Calculated properties

Crystal & Symmetry & System & Method & Remark & Result & measured \\
\hline
In2ScGaAl4N8 & Cm & - & PBEsol & doubtful & hole effective mass mh* harmonically averaged over directions 0.703 m₀ & - \\
ordered BaTe0.5S0.5 & P4/mmm & - & optB88-vdW & - & hole effective mass mh* harmonically averaged over directions 0.425 m₀; mixing enthalpy with respect to Fm-3m BaS and Fm-3m BaTe 90.35 meV atom⁻¹ & - \\
cubic antiperovskite Ca3NP & - & - & PBEsol & - & hole effective mass mh* harmonically averaged over directions 0.236 m₀; GH 56.72 GPa; Young's modulus (Voigt–Reuss–Hill average) 133.1 GPa; C11 160.7 GPa; C12 21.60 GPa; C44 49.49 GPa & - \\
GeHfSn4N8 & Pm & - & PBE & doubtful & hole effective mass mh* harmonically averaged over directions 1.677 m₀ & - \\
In4Al2P3As3 & Cm & - & PBE & - & hole effective mass mh* harmonically averaged over directions 0.115 m₀ & - \\
ordered AlP0.25As0.75 & Pm & - & PBEsol & - & hole effective mass mh* harmonically averaged over directions 0.312 m₀; GH 39.67 GPa; Young's modulus (Voigt–Reuss–Hill average) 101.3 GPa; max. Γ phonon freq. (computed cell) 407.0 cm⁻¹; Poisson's ratio (Hill) 0.277; Vickers hardness HV from an empirical formula 5.991 GPa & - \\
Rb2Mg8YLuSb8 & C2/m & - & PBE & doubtful: the gap is so narrow that the bands may be inverted & hole effective mass mh* harmonically averaged over directions 0.192 m₀ & - \\
ScBN2 & Pmc21 & - & PBEsol & - & hole effective mass mh* harmonically averaged over directions 0.689 m₀; max. Γ phonon freq. (computed cell) 1048 cm⁻¹ & - \\
YScIn4Al2N8 & Fmm2 & - & PBE & - & hole effective mass mh* harmonically averaged over directions 0.540 m₀; max. Γ phonon freq. (computed cell) 652.3 cm⁻¹ & - \\
Sr3SnHf2O9 & Cmmm & - & PBE & doubtful & hole effective mass mh* harmonically averaged over directions 1.183 m₀ & - \\
InSbSeTe2 & R3m & 2D form, 1 layer & r²SCAN+D3(BJ) & - & hole effective mass mh* harmonically averaged over directions 0.346 m₀ & - \\
LaScTe3 & P3m1 & 2D form, 1 layer & PBE+D3(BJ) & - & hole effective mass mh* harmonically averaged over directions 0.579 m₀ & - \\
P-gold(I) bromide & - & - & MS2 & doubtful & hole effective mass mh* harmonically averaged over directions 0.544 m₀ & - \\
ScGa3O6 & R-3 & - & PBE & doubtful & hole effective mass mh* harmonically averaged over directions 2.209 m₀ & - \\
InAlO3 & C2/m & - & LDA & doubtful & hole effective mass mh* harmonically averaged over directions 0.929 m₀ & - \\
SnPtS2Se2 & P2/m & 2D form, 3 layers & r²SCAN+D3(BJ) & doubtful & hole effective mass mh* harmonically averaged over directions 0.950 m₀ & - \\
Bi6Sb2AsPO8Cl2 & P1 & - & PBE & doubtful & hole effective mass mh* harmonically averaged over directions 1.109 m₀ & - \\
Ga4Al3InO12 & R3 & - & PBE & doubtful & hole effective mass mh* harmonically averaged over directions 3.123 m₀ & - \\
MoSeTe & R3m & - & PBEsol & - & hole effective mass mh* harmonically averaged over directions 1.058 m₀ & - \\
Li3AgF4 & Im-3m & - & PBEsol & doubtful & hole effective mass mh* harmonically averaged over directions 1.180 m₀ & - \\
zirconium tetrachloride (ZrCl4) & P2/c & - & r²SCAN+D3(BJ) & doubtful & hole effective mass mh* harmonically averaged over directions 1.811 m₀ & - \\
CdCl2 & R-3m & sheet, 2 layers & LDA & doubtful & hole effective mass mh* harmonically averaged over directions 1.075 m₀ & - \\
In2B3N5 & Imm2 & - & PBEsol & - & hole effective mass mh* harmonically averaged over directions 0.759 m₀; GH 119.3 GPa; Young's modulus (Voigt–Reuss–Hill average) 307.7 GPa; max. Γ phonon freq. (computed cell) 974.5 cm⁻¹; Poisson's ratio (Hill) 0.289; longitudinal wave speed cL in a polycrystal 8.057 km s⁻¹ & - \\
WMoS2Te2 & Cm & - & GLLB-SC & - & hole effective mass mh* harmonically averaged over directions 1.462 m₀ & - \\
ordered Na0.625Li0.375F & I4/mmm & - & mBJ & - & hole effective mass mh* harmonically averaged over directions 4.292 m₀ & - \\
Sc2InGaAl2N6 & C2 & - & PBE & - & hole effective mass mh* harmonically averaged over directions 0.539 m₀; mixing enthalpy with respect to Imm2 ScInAlN3 and Imm2 ScGaAlN3 8.064 meV atom⁻¹ & - \\
SnPtS4 & C2/m & - & MS2 & - & hole effective mass mh* harmonically averaged over directions 0.602 m₀ & - \\
In3GaSe4 & Pm & sheet, 1 layer & r²SCAN+D3(BJ) & doubtful & hole effective mass mh* harmonically averaged over directions 5.891 m₀ & - \\
In2GaAl2P5 & Cm & - & TPSS & - & hole effective mass mh* harmonically averaged over directions 0.270 m₀ & - \\
La3BiSc2Al2O12 & P-4 & - & PBEsol & doubtful & hole effective mass mh* harmonically averaged over directions 1.069 m₀ & - \\
orthorhombic GeS & Pnma & - & LDA & - & hole effective mass mh* harmonically averaged over directions 0.326 m₀ & hole mass 2.44 m_e (orthorhombic layered, along c, 77 K, ARPES) \\
brucite (MgH2O2) & - & 2D form, 2 layers & PBEsol+D3 & - & hole effective mass mh* harmonically averaged over directions 0.987 m₀ & - \\